formula	symmetry	case	experiment	method	remark	V/N [Å3/atom]
Ca2AuAs	No. 225	-	-	r²SCAN	-	23.6
AgInTe2	No. 156	-	AgInTe2 (I-42d): volume = 33.02 Å³/atom (diffraction)	r²SCAN	-	34.4
tungstenite (WS2)	No. 194	at 6 GPa	WS2 (P63/mmc) at ambient pressure: volume = 17.68 Å³/atom (diffraction)	GFN1-xTB (tight binding)	-	15.8
Mg6Ga3Si2Ge	No. 5	(001) biaxial strain, ε = -1.6%	-	HSE	-	19.1
FrRb3Br4	No. 65	-	-	GGA-PBEsol	-	42.5
TiCrRu4Ir2	No. 65	-	-	PET-OMat-S (machine-learned potential)	-	14.0
PdCuIn4	No. 123	-	-	N12	-	21.2
AuGaS2	No. 122	-	-	rev-vdW-DF2	-	21.6
LaGa3Al	No. 107	-	-	r2SCAN+rVV10+SOC	-	20.5
LiInSe2	No. 141	-	-	r²SCAN	-	21.9
Mn2Bi	No. 129	-	-	HSE	not the ground state	22.3
Ga3BN3As	No. 156	-	-	r2SCAN-L	-	13.0
rhombohedral Al4C3	-	-0.5% [1-100] uniaxial strain	unstrained Al4C3 (R-3m): volume = 11.42 Å³/atom (diffraction)	PET-OMat-S (machine-learned potential)	-	11.6
K2LiIrH6	No. 164	-	-	PBEsol0+SOC	-	13.7
ScGa2	No. 191	-	ScGa2 (Imma): volume = 18.06 Å³/atom (diffraction)	MACE-MPA-0 (machine-learned potential)	-	17.9
Ba2HfS4	No. 139	(001) biaxial strain, ε = -2.25%	-	DFT-LDA	-	25.1
Cd3N2	No. 12	-	-	HSE	-	15.1
C	Fd-3m	+2.4% uniaxial strain along [111]	unstrained C (Fd-3m): volume = 5.67 Å³/atom (323 K, diffraction)	LCBOP (force field)	-	5.8
Ta5Ru3	No. 65	-	-	GGA-PBEsol	-	15.9
Ti2Pd	No. 129	-	Ti2Pd (I4/mmm): volume = 16.00 Å³/atom (diffraction)	r²SCAN	-	16.2
Mg3ZnSi2O8	No. 8	-	-	rigid-ion Morse (force field)	-	9.1
MgZnTe2	P-4m2	-	-	GGA-PBEsol	-	30.6
In2GaAlSb4	No. 121	-	-	PET-MAD-S 1.6 (machine-learned potential)	-	32.0
In4BiSb3	No. 107	at 1.5 GPa	-	r²SCAN	-	28.9